Computed values

Within r2SCAN+rVV10, MnS2 [P63mc] is found to have an average volume per atom of 18.3 Å^3/atom. Experiment gives MnS2 (Pa-3) a volume of 18.76 Å³/atom (diffraction).

La4FeCuCo2Ge8 [No. 8] was studied in HSE06 hybrid DFT, where its average volume per atom equals 19.3 Å^3/atom.

Cs2Rb2AgAuP2 [C2] was studied in r2SCAN meta-GGA, where its average volume per atom equals 33.3 Å^3/atom.

LaY3Co2In2 [No. 8] was studied in PET-OMat-S (machine-learned potential), where its average volume per atom equals 24.8 Å^3/atom.

Within DFT (PBEsol), TaMo [Pmmm] is found to have an average volume per atom of 16.3 Å^3/atom.

CuZnGaS3 [No. 8] was studied in r2SCAN+D4, where its average volume per atom equals 18.7 Å^3/atom.

Within DFT (PBEsol), Ce4Pd8CuPtGa6 [No. 121] is found to have an average volume per atom of 18.1 Å^3/atom.

Within r2SCAN meta-GGA, Co8Al3B [No. 89] is found to have an average volume per atom of 11.3 Å^3/atom.